Computed values

- β-Ag<sub>2</sub>CdI<sub>4</sub> [I-42m], (101) face, 22.7 Å thick film: DFT-HSE06 calculated VBM–CBM gap 3.12 eV
- CaLa<sub>4</sub>Au<sub>5</sub>, (110) thin film, around 10 Å thick, {110} surface in the parent cubic setting: DFT-HSE06 calculated VBM–CBM gap 0.00 eV
- Ti<sub>2</sub>V<sub>6</sub>C<sub>4</sub>AsP<sub>3</sub> [Cm]: DFT-HSE06 calculated VBM–CBM gap 0.00 eV
- ordered WSe<sub>1.5</sub>Te<sub>0.5</sub> [P2/m], nanosheet, 2 layers thick: HSE06+D3(BJ) calculated VBM–CBM gap 1.58 eV
- MgRhCuSn [F-43m], (110) face, 11.1 Å thick film: BEEF-vdW calculated VBM–CBM gap 0.00 eV
- Sc4CTeS [Imma]: DFT-r2SCAN calculated VBM–CBM gap 0.00 eV
- CuHgSI [Pna2<sub>1</sub>], (010) face, 12.5 Å thick film: HISS calculated VBM–CBM gap 2.50 eV
- TaIrSi [Pnma], (001) face, 14.5 Å thick film: HSE12s calculated VBM–CBM gap 0.00 eV
- La<sub>2</sub>CrO<sub>6</sub> [C2/c], (001) face, 12.0 Å thick film: DFT-HSE06 calculated VBM–CBM gap 3.26 eV; vs experiment: bulk La2CrO6 (C2/c): band gap = 2.39 eV (powder, diffuse reflectance absorption edge)
- Al<sub>12</sub>Si [Im-3], (001) face, 3.8 Å thick film: HISS calculated VBM–CBM gap 0.00 eV
- Zr<sub>4</sub>N<sub>5</sub> [C2/m]: DFT-HSE06 calculated VBM–CBM gap 0.00 eV
- Cs2TlRuF6 [Fm-3m], (110) surface, 6.5 Å film: DFT-r2SCAN calculated VBM–CBM gap 0.92 eV
- ordered Mg<sub>0.6</sub>Zn<sub>0.4</sub>S<sub>0.2</sub>Se<sub>0.8</sub> [C2]: DFT-HSE06 calculated VBM–CBM gap 3.31 eV
- ordered InP<sub>0.75</sub>Sb<sub>0.25</sub>, (11-20) thin film, around 11 Å thick, {110} surface in the parent cubic setting: DFT-HSE06 calculated VBM–CBM gap 1.27 eV
- Sc2CrC2 [C2/m]: DFT-HSE06 calculated VBM–CBM gap 0.00 eV
- ordered ZrS<sub>0.5</sub>Se<sub>1.5</sub> [Pmn2<sub>1</sub>]: HSE06+D3(BJ) calculated VBM–CBM gap 1.21 eV
- Al<sub>4</sub>NP<sub>2</sub>Sb [Pmm2]: DFT-HSE06 calculated VBM–CBM gap 0.00 eV
- KCoCl<sub>3</sub>, (10-10) thin film, thickness t ≈ 12 Å (ordered-cell indices), Rb substitution at the outermost K sites: SOGGA calculated VBM–CBM gap 0.00 eV
- MgZn2Se3 [I-4m2], (100) surface, 10.1 Å film: DFT-HSE06 calculated VBM–CBM gap 3.01 eV
- BeZn<sub>2</sub>Se<sub>2</sub>Te [P3m1]: DFT-HSE06 calculated VBM–CBM gap 2.32 eV
- SrZn<sub>2</sub>InGa [I4mm], (100) face, 6.6 Å thick film: DFT (LDA) calculated VBM–CBM gap 0.00 eV
- MnNiSn [P63/mmc], (10-10) surface, 11.2 Å film: DFT-HSE06 calculated VBM–CBM gap 0.00 eV
- ScAsO<sub>3</sub> [R3m]: DFT-HSE06 calculated VBM–CBM gap 5.69 eV
- MnCu3Al4 [P4/mmm], (110) surface, 8.2 Å film: HISS calculated VBM–CBM gap 0.00 eV